Calculated properties

Al$_{6}$TaTi (Cmmm), $\mathrm{V_{Ta}}^{×}$ defect, 32-atom supercell, elemental reference states / rSCAN (remark: doubtful: it includes the strain energy of another functional's geometry) / formation energy: 2.29 eV
TiNbN2 (P3m1), (11-20) surface, 4.8 Å film / PBE / mean distance to the nearest neighbour: 1.947 Å / distance between the film's outermost nuclei: 3.480 Å / shortest distance between two atoms: 1.907 Å
w-BN (P63mc) / GLLB-SC / calculated smallest direct gap: 10.94 eV [measured: BN (hexagonal (h-BN), P63/mmc): smallest direct gap 6.45 eV (film, doped, 300 K, photocurrent excitation spectroscopy)]
SnTiZrSiO$_{8}$ (I-4m2) / rigid-ion Morse (force field) / highest zone-centre vibration of the computed cell: 1057 cm⁻¹
AuZr$_{2}$(100) surface (I4/mmm), t$_{film}$ = 8.3 Å / WC / density of states within about 0.2 eV of the Fermi level: 1.051 states/eV per atom
GaNbC$_{2}$(11-20) surface (P-3m1), t$_{film}$ = 8.8 Å / PBE / density of states within about 0.2 eV of the Fermi level: 0.180 states/eV per atom
Al$_{5}$P$_{3}$As$_{2}$, (100) surface slab, around 8 Å thick, {110} surface in the parent cubic setting, substitutional Sb on the outermost As sites / PBE / calculated smallest direct gap: 1.234 eV
MnS2 (Pa-3) / PBE / density of states within about 0.4 eV of the Fermi level: 0.574 states/eV per atom / spin polarisation near the Fermi level: -95.15 % / largest spin moment on one atom: 1.067 μB [measured: MnS2 (pyrite, Pa-3): ordered moment 5 μB (for Mn)]
ZrHf$_{3}$O$_{8}$ (I-42m) / SevenNet-0 (machine-learned potential) / formation energy: -3.49 eV/atom
AgCuAl2 (Imm2) / PBE / lowest optical phonon at the zone centre (negative if imaginary): 88.87 cm⁻¹
tantalum diselenide, $\mathrm{Sb_{Ta}}$ defect in a sheet, doped with 14.3% antimony / PBEsol / density of states within about 0.4 eV of the Fermi level: 0.456 states/eV per atom
2H-tin disulfide (P-3m1), isolated sheet, 3-layer / HSE06@PBE / electron affinity: 4.98 eV [measured: SnS2 (P-3m1): electron affinity 4.24 eV]
Hf$_{3}$S$_{2}$Se$_{2}$Te$_{2}$ (C2/m), isolated sheet, layer count 1 / vdW-DF2 / work function: 5.03 eV
Si2GeN4 (P21/m), (010) surface, 7.5 Å film / HSE06@PBE / calculated smallest direct gap: 2.157 eV
Ge4SSeTe2 (Cm) / PBE / calculated band gap: 0.27 eV
lanthanum copper oxytelluride (P4/nmm), $\mathrm{Mg_{Cu}}$ defect, doped with 12.5% magnesium / PBE (remark: doubtful: the moment doesn't fit the electron count, so bands are partly filled on this k-mesh) / calculated widest gap near the Fermi level: 1.411 eV / calculated gap between filled and empty levels: 0.000 eV [measured: undoped LaCuOTe (P4/nmm): band gap 2.31 eV (293 K, optical absorption edge)]
InGa2Al3P6 (Cm) / PBE / static dielectric constant: 11.8
ZrGeSi$_{4}$N$_{8}$ (Pm) / LDA (remark: doubtful: it includes the strain energy of another functional's geometry) / formation energy: -1.37 eV/atom
TaWS3Te (P3m1), neutral Te vacancy, 24-atom cell / LDA / density of states within about 0.4 eV of the Fermi level: 0.438 states/eV per atom
Ga3PAs2 (P3m1), (11-20) surface, 5.9 Å film / PBE0@PBE / ionization potential: 5.87 eV
Al$_{2}$Ga$_{2}$In$_{4}$Sb$_{3}$As$_{5}$ (Pm) / PET-OMAD-S (machine-learned potential) / volume: 27.8 Å³/atom
cobalt aluminide(001) surface (C2/m), t$_{film}$ = 15.5 Å / PBEsol / surface energy: 2.18 J/m2
HfNbTi2O8 (Pmmm), neutral oxygen vacancy (VO) (next to 1 Nb and 2 Ti), 36-site supercell / r2SCAN / density of states within about 0.4 eV of the Fermi level: 0.224 states/eV per atom
hexagonal Laves phase Al$_{2}$Hf, $\mathrm{Ta_{Hf}}$ defect, 1 in every 12 substituted / PBE / density of states within about 0.4 eV of the Fermi level: 0.361 states/eV per atom